Computed values

orthorhombic antimony selenide [Pnma] / AM05 / a-axis lattice constant: 12.237 angstrom / b-axis lattice constant: 3.976 angstrom / unit-cell edge length c: 11.385 angstrom [experiment: a = 11.68 Å (300 K, on the paper's own axes)]
graphite (carbon) [P63/mmc] / vdW-DF-cx / a-axis lattice constant: 2.467 angstrom / unit-cell edge length c: 6.577 angstrom [experiment: a = 2.464, c = 6.736 Å (graphite 2H)]
lanthanum oxytelluride [I4/mmm] / r2SCANh / a-axis lattice constant: 4.128 angstrom / unit-cell edge length c: 13.152 angstrom [experiment: a = 4.113, c = 13.08 Å (diffraction)]
full-Heusler SnZrNi2 / r2SCAN+D4 / a-axis lattice constant: 6.249 angstrom [experiment: a = 6.266 Å (diffraction)]